First-principles data

## As3Ga2In in #119, biaxially strained by -1.2% in the (001) plane
PET-OMAD-S (machine-learned potential) results
volume: 24.2 Å³/atom

## CGe4Si3Sn2 in #160
r2SCAN results
remark: doubtful
density of states within about 0.2 eV of the Fermi level: 0.141 states/eV per atom

## TbIn2Ga in Fm-3m, on the lattice of TbAg2Ga
PBEsol results
mean distance to the nearest neighbour: 2.918 Å
mean distance from the In site to its 8 nearest neighbours: 2.918 Å

## InGaP2 in P3m1, +3.6% shear strain between [1-100] and [11-20]
GFN1-xTB (tight binding) results
remark: without LO-TO splitting
top optical phonon: 342 cm-1
expt.: unstrained InGaP2 (alloy, F-43m): highest zone-centre phonon = 372 cm⁻¹ (infrared transmission)

## SiO2 (silica) in #180, (0001)-plane biaxial strain: -3%, cell clamped out of plane
HSE06@PBE results
theoretical band gap: 7.61 eV
expt.: unstrained SiO2 (amorphous, fused silica): band gap = 8.9 eV

## AlGaIn2N6Y2 in #6
PBE results
volume: 12.3 Å³/atom

## AlAsMg10 in #38, uniaxial [010] strain of -2.4%
PBEsol results
lattice constant a: 10.22 Å
lattice constant b: 3.109 Å
lattice constant c: 15.81 Å
density: 2.280 g/cm³
mean distance to the nearest neighbour: 2.992 Å
shortest distance from Mg to its first shell of neighbours: 2.905 Å

## Sc2AlN3 in I4/mmm
HSEsol results
theoretical smallest direct gap: 1.422 eV

## PbPt10Si2Sn in #47, applied [100]–[010] shear of +1.8%
PET-OMAD-S (machine-learned potential) results
energy relative to the unstrained cell: 0.832 meV/atom
shear stress: 0.932 GPa

## CdCoF6K2 in #5
PBE+U results
net moment: 0.30 μB/atom

## MnFeCo3Ni3 in P4mm, +3% uniaxial strain along [001]
PBEsol results
density of states within about 0.2 eV of the Fermi level: 1.248 states/eV per atom
spin polarisation near the Fermi level: -5.00 %
largest spin moment on one atom: 2.655 μB
energy relative to the unstrained cell: 4.732 meV/atom
uniaxial stress, positive in tension: 4.566 GPa

## CdPbSTe in R3m
r2SCAN results
volume: 27.2 Å³/atom

## BaO6PbSn2 in #123, 10 GPa
HSE06@PBE results
theoretical smallest direct gap: 4.404 eV

## FeMnNiPd in #47, keeping the FePtPdNi lattice
PBEsol results
density of states within about 0.2 eV of the Fermi level: 1.050 states/eV per atom
mean Fermi velocity: 3.122 10⁵ m/s
spin polarisation near the Fermi level: -46.01 %
largest spin moment on one atom: 3.382 μB

## LaNaO6Zr2 in #123, 9 GPa
PBE results
remark: doubtful
volume: 13.4 Å³/atom

## Al2CuTi in #160
PET-OMat-S (machine-learned potential) results
bulk modulus: 101 GPa